r2SCAN+rVV10 run on CsAuCl2 (space group R-3m) finished: volume = 47.2 Å3/atom
r²SCAN run on Na2AgPdCl6 (space group P1) finished: volume = 23.2 Å3/atom
r2SCAN+U run on sarrabusite (Pb5Cu(SeO3)4Cl4) finished: volume = 18.1 Å3/atom; vs observed: volume 18.39 Å³/atom (diffraction)
r²SCAN run on Ba2InGa3Sn4 (space group P-4m2) finished: volume = 28.3 Å3/atom
r²SCAN run on Ag1 Ir4 S8 (space group #12) finished: volume = 17.6 Å3/atom
r2SCAN+U run on As1 C1 Co1 Na3 O7 (space group #4) finished: volume = 12.1 Å3/atom
r2SCAN+rVV10 run on Br1 Cl1 Se1 Sn2 (space group #13) finished: volume = 31.5 Å3/atom
r²SCAN run on Ir1 Pd1 Ta1 (space group #63) finished: volume = 15.5 Å3/atom
r2SCAN+U run on Cu1 K2 O10 Si4 (space group #11) finished: volume = 14.1 Å3/atom; vs observed: volume 14.14 Å³/atom (diffraction)
r2SCAN+rVV10 run on Cl6 Li1 Pb1 Y1 (space group #163) finished: volume = 26.4 Å3/atom
r²SCAN run on Al2 Ge2 Sr3 (space group #12) finished: volume = 28.8 Å3/atom
r²SCAN run on As2 Sc5 Se1 (space group #62) finished: volume = 19.6 Å3/atom
r2SCAN+rVV10 run on Ag5 Se7 Sn2 (space group #5) finished: volume = 26.9 Å3/atom
r2SCAN+U run on LaNiO2(O2) (space group P-1) finished: volume = 12.9 Å3/atom
r2SCAN+rVV10 run on Ba2 Br1 F2 I1 (space group #99) finished: volume = 27.0 Å3/atom
r²SCAN run on B2 Ir2 Pr1 (space group #70) finished: volume = 15.1 Å3/atom
r²SCAN run on As1 In1 Ni5 (space group #123) finished: volume = 12.8 Å3/atom
r²SCAN run on YRuP (space group Pnma) finished: volume = 17.1 Å3/atom
r²SCAN run on V2AuC (space group R-3m) finished: volume = 12.4 Å3/atom
r2SCAN+rVV10 run on C2H3Cl3 (space group #14) finished: volume = 14.9 Å3/atom; vs observed: volume 15.61 Å³/atom (100 K, diffraction)
r2SCAN+rVV10 run on C22H26Cd2N8O18 (space group #2) finished: volume = 9.8 Å3/atom
r2SCAN+rVV10 run on Br4 Ge1 Mg1 (space group #166) finished: volume = 27.8 Å3/atom
r2SCAN+rVV10 run on C27H20Br2O3 (space group P1) finished: volume = 10.5 Å3/atom
r2SCAN+rVV10 run on C22H18O8Zn (space group C2) finished: volume = 9.9 Å3/atom
r2SCAN+rVV10 run on Cl1 Fr2 I1 (space group #166) finished: volume = 51.2 Å3/atom
r²SCAN run on Ag1 O1 Pr1 Se1 (space group #129) finished: volume = 19.8 Å3/atom
r²SCAN run on Ir3 Zr4 (space group #166) finished: volume = 19.6 Å3/atom
r²SCAN run on Co1 Nb1 Rh1 (space group #63) finished: volume = 13.9 Å3/atom
r²SCAN run on K2W2O7 (space group P21/c) finished: volume = 14.6 Å3/atom; vs observed: volume 14.36 Å³/atom (diffraction)
r²SCAN run on Ga1 Ge5 Hf1 Mn6 (space group #183) finished: volume = 14.1 Å3/atom
r²SCAN run on Sr2ZnNbO6 (space group P21/c) finished: volume = 12.6 Å3/atom
r²SCAN run on Ni6 Pd1 Pt2 (space group #136) finished: volume = 12.3 Å3/atom